Simulation summary

When monoclinic Cu$_{2}$SiS$_{3}$ (space group Cc, no. 9) (+5.4% shear, axes [010] and [100]) is calculated with GLLB-SC, the calculated E$_{g}$ (direct) is 2.798 eV. Measurements on unstrained Cu2SiS3 (Cc) find a band gap of 2.56 eV (powder).
When Rb2KInI4 (space group P2/m) is calculated with HSE06 hybrid DFT, the calculated E$_{g}$ (direct) is 3.709 eV.
We ran r2SCAN meta-GGA on Al1 As4 Ga4 P1 (space group R3m, no. 160) (under biaxial strain of -2.25% in the (0001) plane, other dimensions fixed) and found that its calculated E$_{g}$ (direct) is 1.483 eV.
When Ga1 Sb1 (at 4.5 GPa) is calculated with HSE06 hybrid DFT, the calculated E$_{g}$ (direct) is 1.392 eV. Experiment gives Ga1 Sb1 (zincblende, F-43m) at ambient pressure a band gap of 0.67 eV (300 K).
When In1 Na2 O4 Y1 (space group P2/m, no. 10) is calculated with r2SCAN meta-GGA, the calculated E$_{g}$ (direct) is 3.291 eV.
When LiMgGaO3 (space group Imm2) is calculated with ωB97X, the calculated E$_{g}$ (direct) is 10.62 eV.
When Al1 Nb1 O4 (space group I4$_{1}$md, no. 109) (+2.25% shear, axes [001] and [100]) is calculated with HSE12s, the calculated E$_{g}$ (direct) is 4.058 eV, the elastic strain energy is 2.136 meV atom⁻¹ and the shear component of the stress tensor is 2.998 GPa.
When half-Heusler ScPtSb (space group F-43m) (-3% biaxial strain in the (110) plane) is calculated with DFT-LDA, the calculated E$_{g}$ (direct) is 0.673 eV.